First-principles data

At the PET-MAD-S 1.6 (machine-learned potential) level, ZrTi5 (P-6m2) (+3% uniaxial deformation along [11-20]) shows a volume of 18.6 Å³ per atom.

According to PW91, ordered PtSe0.5Te1.5 (Pm) has a volume of 25.4 Å³ per atom.

At the LDA level, ordered Cd0.5Zn0.5S0.5Se0.5 (P3m1) (+1.2% uniaxial deformation along [0001]) shows a volume of 23.0 Å³ per atom.

According to r2SCAN, AlNbO4 (Cmmm) (+2% uniaxial deformation along [001]) has a volume of 10.5 Å³ per atom.

According to PBEsol, TiSiN2O (Cc) (+0.5% uniaxial deformation along [001]) has a volume of 14.1 Å³ per atom.

According to PET-OMat-S (machine-learned potential), ThFe4Al8 (I4/mmm) has a volume of 15.0 Å³ per atom.

According to PBEsol, V2H (I41/amd) (biaxial ε∥ = -1%, (001) plane) has a volume of 9.2 Å³ per atom.

At the PBE level, rutile NbO2 shows a volume of 12.0 Å³ per atom. Measurements on NbO2 (I41/a) find a volume of 11.68 Å³/atom (diffraction).